Benchmark for Ge3Bi2Te6 (R-3m)

Lattice constant c
- lab: 62.64 Å (trigonal)
- calculated, r2SCAN+rVV10: 62.77 Å

Band gap
- lab: 0.24 eV (0 K, intrinsic conductivity against temperature)
- calculated, evGW0: 0.94 eV
- calculated, HSE06: 0.94 eV
- calculated, r2SCAN+D4: 0.71 eV
- calculated, r²SCAN: 0.71 eV
- calculated, rev-vdW-DF2: 0.52 eV
- calculated, LDA: 0.62 eV
- calculated, GW (G0W0@r2SCAN): 0.92 eV
- calculated, r2SCAN+rVV10: 0.66 eV
- calculated, optB88-vdW: 0.66 eV
- calculated, vdW-DF3-opt2: 0.64 eV

Lattice constant a
- lab: 4.268 Å (trigonal)
- calculated, r2SCAN+rVV10: 4.283 Å

Formation energy
- lab: -234 kJ/mol, or -0.22 eV/atom (formation enthalpy)
- lab: -266.9 kJ/mol, or -0.2515 eV/atom (formation enthalpy, powder, 298 K, EMF of concentration cells)
- calculated, r2SCAN+D4: -0.122 eV/atom
- calculated, LDA: -0.153 eV/atom
- calculated, r2SCAN+rVV10: -0.129 eV/atom
- calculated, rev-vdW-DF2: -0.154 eV/atom

Density
- lab: 7.111 g/cm³ (trigonal, calculated from lattice parameters)
- calculated, r2SCAN+rVV10: 7.01 g/cm³
- calculated, r2SCAN+D4: 6.96 g/cm³